compound	space group	case	experiment	theory	remark	result
ordered Zr0.5Ti0.5Si2	F222, No. 22	neutral Si vacancy (next to 9 Si, 2 Ti and 3 Zr), 36-atom host supercell, chemical potentials taken from the elemental phases	-	DFT (r2SCAN)	doubtful: it includes the strain energy of another functional's geometry	energy of formation 2.2 eV
BiSbSe3	Cc	(010) surface, 11.2 Å film	-	rSCAN	doubtful: it includes the strain energy of another functional's geometry	specific surface energy 0.1 J m-2
CdZn2Se3	P63mc	(10-10) surface, 3.5 Å film	-	HSE06@PBE	-	theoretical band gap E_g 2.9 eV
GaVS4	Cmcm, No. 63	-	-	DFT (PBEsol)	-	mean atomic volume 20 Å³ per atom
ordered Cd0.125Hg0.375Zn0.5Se	R3m, No. 160	-	-	r²SCAN+rVV10	-	hole effective mass m_h* harmonically averaged over directions 0.105 m_0
L21 Ni2MnIn (110)	-	slab thickness = 8.4 Å	-	DFT (PBEsol)	-	specific surface energy 1.6 J m-2
Li3AgPd2H4	Amm2	-	-	DFT (PBE)	doubtful: it relaxed to a cell whose proportions differ from the given one's by over 8%	formation energy per atom -0.3 eV/atom
ordered PbGeTe0.5Se1.5	Cm, No. 8	-	-	DFT (PBE)	-	theoretical band gap E_g 0.4 eV
BN (boron nitride)	Fmm2, No. 42	-	BN (F-43m): volume = 5.91 Å³/atom (diffraction)	rev-vdW-DF2	-	mean atomic volume 9 Å³ per atom
Pd2Zn	Pnma, No. 62	-	a = 5.35, b = 4.14, c = 7.65 Å (on the paper's own axes)	DFT (PBE)	-	cell parameter a 5.404 Å; lattice parameter b 4.194 Å; length of lattice vector c 7.846 Å
LiRuIn2	Fm-3m	neutral Li vacancy, 32-atom cell, from the pure elements	-	PET-OMat-S (machine-learned potential)	-	energy of formation 0.7 eV
ordered W0.5Mo0.5N	Pmm2, No. 25	-	-	optB88-vdW	-	density of states N(E) averaged over approximately E_F ± 0.4 eV 0.544 states/eV per atom
ZrSeS2	Pm, No. 6	two-dimensional structure, layer number N = 1	-	rev-vdW-DF2	doubtful	CBM depth below vacuum 5.0 eV
Ga3P2As	Cm, No. 8	Hg-for-Ga substitution (site 6 of 6), x_Hg = 5.56%	-	DFT (PBE)	-	theoretical largest eigenvalue gap in the neighborhood of the Fermi level 0.834 eV; theoretical occupied-unoccupied gap 0.000 eV
Co2PdNi	R-3m, No. 166	-	-	EAM (force field)	-	c44 50.54 GPa; ν (Hill average) 0.344; longitudinal wave velocity of the polycrystalline aggregate 5.003 km s⁻¹; transverse acoustic velocity v_T in polycrystalline form 2.440 km s⁻¹; elastic-constant Debye temperature T_D 354.4 K
Sn4Ge2SeTe5	P3m1, No. 156	In-for-Sn substitution (site 1 of 4), 1 out of 12	-	DFT (PBEsol)	doubtful: it includes the strain energy of another functional's geometry	ΔE_sub 0.1 eV
IrCo2Ga3	P4/mmm, No. 123	-	-	PET-OMat-S (machine-learned potential)	-	c44 82.91 GPa; ν (Hill average) 0.331; longitudinal wave velocity of the polycrystalline aggregate 4.938 km s⁻¹; transverse acoustic velocity v_T in polycrystalline form 2.483 km s⁻¹; elastic-constant Debye temperature T_D 354.7 K
TaMoS4	P-6m2, No. 187	Br-for-S substitution (next to 3 Ta), 1 out of 16	-	PBE+D3(BJ)	-	ΔE_sub -0.1 eV
YAlO3 (yttrium orthoaluminate)	R-3c, No. 167	(11-20) slab, slab thickness = 8.0 Å	-	DFT (PBE)	-	avg. NN distance r_NN 1.948 Å; vertical distance between the film's topmost and bottommost nuclei 7.211 Å; closest atom–atom distance 1.839 Å
Ti3NbN4 (100)	I4/mmm, No. 139	slab thickness = 6.4 Å	-	DFT (PBE)	-	specific surface energy 1.2 J m-2
alpha-PbO2-type SnO2	Pbcn	(100) surface, 7.2 Å film	SnO2 (P42/mnm): electron affinity = 4.8 eV	PW91	-	CBM depth below vacuum 6.7 eV
W2Mo3Si3	Ibam, No. 72	Bi-for-Si substitution (next to 4 Mo, 2 Si and 4 W), x_Bi = 8.33%	-	DFT (PBE)	-	density of states N(E) averaged over approximately E_F ± 0.4 eV 0.624 states/eV per atom
Na2LiTlTe3	P4/mmm, No. 123	-	-	MACE-MPA-0 (machine-learned potential)	doubtful: the cell and its end members may not have kept one structure	formation energy referenced to the Pm-3m phases of Li3TlTe3 and Na3TlTe3 6.515 meV atom⁻¹
WMoSeTe3	P3m1	Bi substituting for Se, 1 in 4	-	PET-MAD-S 1.6 (machine-learned potential)	doubtful: it includes the strain energy of another functional's geometry	ΔE_sub 1.6 eV